Calculated properties

Calculations on B4N3P (Pmm2) with PBE+D3(BJ) (remark: without LO-TO splitting) yield a highest phonon wavenumber at q = 0 (without LO–TO splitting) of 1535 cm^-1.
Calculations on ordered Ga0.5Al0.5P (P3m1) (with the lattice vectors of GaAlAs2) with PET-OMAD-S (machine-learned potential) (remark: without LO-TO splitting) yield a highest phonon wavenumber at q = 0 (without LO–TO splitting) of 372 cm^-1.
With PBEsol, we obtain for BaBrI (F-43m) (remark: without LO-TO splitting) a highest phonon wavenumber at q = 0 (without LO–TO splitting) of 95 cm^-1.
Calculations on HfMoO4 (Pc) with MACE-MPA-0 (machine-learned potential) (remark: without LO-TO splitting) yield a highest phonon wavenumber at q = 0 (without LO–TO splitting) of 669 cm^-1.
Calculations on LuCuNI (P3m1) with PET-OMat-S (machine-learned potential) (remark: without LO-TO splitting) yield a highest phonon wavenumber at q = 0 (without LO–TO splitting) of 556 cm^-1.
With PET-OMat-S (machine-learned potential), we obtain for InCoTeSe (P3m1) (remark: without LO-TO splitting) a highest phonon wavenumber at q = 0 (without LO–TO splitting) of 222 cm^-1.
With PBE, we obtain for tetragonal WSi2 (I4/mmm) (under uniaxial strain of -2.25% in the [100] direction) (remark: doubtful: differences from other cells or methods may come from unequal k-meshes, smearings or other settings; without LO-TO splitting) a highest phonon wavenumber at q = 0 (without LO–TO splitting) of 431 cm^-1. In the lab, WSi2 (I4/mmm) shows a highest zone-centre phonon of 450 cm⁻¹ (film, Raman scattering).
With PBEsol, we obtain for β-GaN (-2.4% isotropic strain within the (001) plane) (remark: without LO-TO splitting) a highest phonon wavenumber at q = 0 (without LO–TO splitting) of 563 cm^-1. As measured, unstrained GaN (F-43m) has a highest zone-centre phonon of 552 cm⁻¹.
Calculations on B1 HfC (+1.5% isotropic strain within the (110) plane) with MACE-MPA-0 (machine-learned potential) (remark: without LO-TO splitting) yield a highest phonon wavenumber at q = 0 (without LO–TO splitting) of 372 cm^-1.
Calculations on SbFeO3 (R3m) with LDA (remark: without LO-TO splitting) yield a highest phonon wavenumber at q = 0 (without LO–TO splitting) of 631 cm^-1.
Calculations on In2Al3P4As (R3m) with PET-MAD-S 1.6 (machine-learned potential) (remark: without LO-TO splitting) yield a highest phonon wavenumber at q = 0 (without LO–TO splitting) of 467 cm^-1.
Calculations on Ni6GeSi5 (Pmm2) with PET-OMat-S (machine-learned potential) (remark: doubtful: it relaxed to a cell whose proportions differ from the given one's by over 8%; without LO-TO splitting) yield a highest phonon wavenumber at q = 0 (without LO–TO splitting) of 410 cm^-1.
With PBE, we obtain for Li2GaAlGe2 (R3m) (+1.8% [11-20]/[0001] shear strain) (remark: without LO-TO splitting) a highest phonon wavenumber at q = 0 (without LO–TO splitting) of 360 cm^-1.
With MACE-MPA-0 (machine-learned potential), we obtain for TiSiO4 (P-42_1m) (remark: without LO-TO splitting) a highest phonon wavenumber at q = 0 (without LO–TO splitting) of 861 cm^-1.
Calculations on a 2D sheet of Sb2SeTe2 (biaxial in-plane strain ε = +2.4%) with PET-OMat-S (machine-learned potential) (remark: without LO-TO splitting) yield a highest phonon wavenumber at q = 0 (without LO–TO splitting) of 163 cm^-1.
With PBEsol, we obtain for WNi2Al (Fm-3m) (at a pressure of 12 GPa) (remark: without LO-TO splitting) a highest phonon wavenumber at q = 0 (without LO–TO splitting) of 339 cm^-1.